Lu2AlSi2 (Immm): calculated and measured properties

Volume: calculated: r2SCAN 18.87 Å³/atom; MACE-MPA-0 (machine-learned potential) 19.12 Å³/atom; HSEsol 18.67 Å³/atom; PET-OMat-S (machine-learned potential) 19.25 Å³/atom; HSE06 19.1 Å³/atom; PBEsol 18.51 Å³/atom; r2SCAN+SOC 18.8 Å³/atom; PBE 19.13 Å³/atom; AM05 18.51 Å³/atom | measured: 19.07 Å³/atom (diffraction)